First-principles data

crystal	symmetry	case	method	remark	result	measured
Pb₃ZrHfSnO₉	Pm	-	rSCAN	-	calculated band gap 3.21 eV	-
scandium indium nitride (Sc₅In₂N₇)	I4/mmm	-	PET-OMat-S (machine-learned potential)	-	bulk modulus 181 GPa	-
aluminum indium oxide (AlInO₃)	R-3c	-	r2SCAN	-	electron effective mass 0.31 electron masses	-
NaNiSiO₄	P2₁2₁2₁	-	PBE+U	-	formation energy -2.13 eV per atom	-
LiAsCr₄O₈	I-4m2	+1% (001) biaxial strain	PBEsol	-	lattice constant c 8.036 Å; density 4.752 g/cm³; mean distance to the nearest neighbour 1.978 Å; shortest distance from Li to its first shell of neighbours 1.991 Å; longest distance from Li to its first shell of neighbours 1.992 Å; strain normal to the (001) plane -1.630 %	-
W2SSe3	-	sheet	r2SCAN	-	calculated band gap 1.83 eV	-
NbTeSe	-	atomically thin sheet	PBE	doubtful	work function 5.37 eV	-
Cr₂PCl	P4mm	-	LDA	doubtful: the cell isn't fully relaxed	volume 15.8 Å³ per atom	-
Nd2CuO4	Fmmm	-	r2SCAN	doubtful: the result may have an error that comes from the set-up or the analysis	largest spin moment on one atom 2.870 μB	Nd2CuO4 (I4/mmm): ordered moment 1.3 μB (for Nd, roughly, at 0.4 K, by neutron scattering, on a single crystal)
rhodium cobalt oxide (RhCo₃O₆)	Pc	-	r2SCAN	-	magnetic moment 0.60 μB per atom	-
Y3In2N5	R-3m	-	PBE	without LO-TO splitting	highest zone-center phonon 552 cm⁻¹	-
niobium titanium oxide (NbTi₃O₈)	C2/m	-	GFN1-xTB (tight binding)	-	volume 9.4 Å³ per atom	-